Computed values

[PET-OMat-S (machine-learned potential)] Al₃CoIrNi in P4mm: volume = 12.5 Å³/atom
[PET-OMAD-S (machine-learned potential)] Ti2GeSi3 in Aem2: volume = 14.4 Å³/atom
[DFT (PBE)] FeCoPdNi in Pmmm, +3% uniaxial strain along [010]: volume = 12.4 Å³/atom
[MACE-MPA-0 (machine-learned potential)] ordered Pb₃Hg₀.₅Zn₀.₅Se₄ in P2/m, +2.4% biaxial strain in the (001) plane: volume = 31.1 Å³/atom
[DFT (PBE)] BiO₆Pb₂Ta in Amm2, +2.4% biaxial strain in the (001) plane: volume = 17.9 Å³/atom
[DFT (PBEsol)] 2H-AlN, -1.5% uniaxial strain along [11-20]: volume = 10.5 Å³/atom [expt.: unstrained AlN (P63mc): volume 10.43 Å³/atom (diffraction)]
[rigid-ion Morse (force field)] rutile O₂Sn in P4₂/mnm, -1.6% biaxial strain in the (001) plane: volume = 11.7 Å³/atom [expt.: unstrained O2Sn (P42/mnm): volume 11.97 Å³/atom (diffraction)]
[GFN1-xTB (tight binding)] CN₂Ti₃ in P2₁/m, -3% biaxial strain in the (001) plane: volume = 9.1 Å³/atom
[DFT (PBE)] NiPdSi₂ in Pmn2₁, -1% biaxial strain in the (100) plane: volume = 13.6 Å³/atom
[vdW-DF2] La2Ta2O9 in C2/m: volume = 15.8 Å³/atom
[DFT (PBEsol)] Mo₃N₆TaW₂ in P3m1, +1.5% biaxial strain in the (11-20) plane: volume = 11.9 Å³/atom
[DFT-LDA] ordered InAs₀.₅Sb₀.₅ in P4̄m2: volume = 30.6 Å³/atom